{"formula": "FeBr2", "case": "two-dimensional structure", "xc": "r2SCAN meta-GGA", "work function [eV]": 5.28}
{"formula": "AuSrH3", "sg": "Pm-3m", "xc": "DFT (PBEsol)", "remark": "without LO-TO splitting", "top zone-centre optical mode [cm⁻¹]": 964}
{"formula": "HfZr3O8", "sg": "I-42m", "case": "under 6 GPa pressure", "xc": "DFT (PBEsol)", "unit cell dimension a [Å]": 5.024, "lattice parameter c [Å]": 10.21, "mass per unit volume [g/cm3]": 7.480, "nearest-neighbor distance averaged over all atoms [Å]": 2.068, "smallest first-neighbour distance of hafnium [Å]": 2.063, "longest Hf–X distance (X = first-shell neighbor) [Å]": 2.063}
{"formula": "GeSn3S5Se3", "sg": "Pm", "case": "-0.8% biaxial strain in the (001) plane", "xc": "DFT-LDA", "hole effective mass m_h* harmonically averaged over directions [m0]": 0.623}
{"formula": "Cd4Sn2SiGeO12", "sg": "R-3", "xc": "MACE-MPA-0 (machine-learned potential)", "remark": "without LO-TO splitting", "top zone-centre optical mode [cm⁻¹]": 717}
{"formula": "TaRu3O8", "sg": "Cmmm", "xc": "DFT (PBE)", "mass per unit volume [g/cm3]": 7.667, "nearest-neighbor distance averaged over all atoms [Å]": 1.975, "unit cell dimension a [Å]": 6.610, "cell parameter along the b axis [Å]": 6.729, "lattice parameter c [Å]": 5.962, "average distance from the Ta site to its 6 nearest neighbors [Å]": 2.011}
{"formula": "3R-NbSe2", "sg": "R3m", "measured": "volume 21.62 Å³/atom (diffraction)", "xc": "DFT-LDA", "volume per atom [Å^3/atom]": 20.4}
{"formula": "rhombohedral Bi", "case": "under uniaxial strain of -3% in the [1-100] direction", "xc": "r2SCAN meta-GGA", "remark": "doubtful", "D(E) averaged from about 0.2 eV below to about 0.2 eV above E_F [states/eV per atom]": 0.071}
{"formula": "TaN", "sg": "P-6m2", "case": "at the lattice parameters of WN", "xc": "DFT (PBE)", "D(E) averaged from about 0.2 eV below to about 0.2 eV above E_F [states/eV per atom]": 0.031}
{"formula": "TiSiC2", "sg": "P6_3mc", "xc": "mBJ", "electron effective mass [m0]": 0.42}
{"formula": "Eu2Mo2Ni15", "sg": "R-3m", "xc": "PBE+U", "unit cell dimension a [Å]": 8.436, "lattice parameter c [Å]": 12.36}
{"formula": "NaInTe2", "sg": "I4/mcm", "case": "under 1 GPa pressure", "xc": "r2SCAN meta-GGA", "electron effective mass [m0]": 0.24}
{"formula": "In3ScO6", "sg": "R3", "xc": "rSCAN", "theoretical energy gap [eV]": 2.52}
{"formula": "Nb3Mo3CN5", "sg": "P3m1", "xc": "AM05", "remark": "doubtful: it includes the strain energy of another functional's geometry", "enthalpy of formation [eV atom⁻¹]": -0.72}
{"formula": "PbSe", "case": "two-dimensional structure", "xc": "PET-OMAD-S (machine-learned potential)", "remark": "without LO-TO splitting", "top zone-centre optical mode [cm⁻¹]": 163}
{"formula": "CdPbSi2O7", "sg": "C2", "xc": "DFT (PBE)", "volume per atom [Å^3/atom]": 13.1}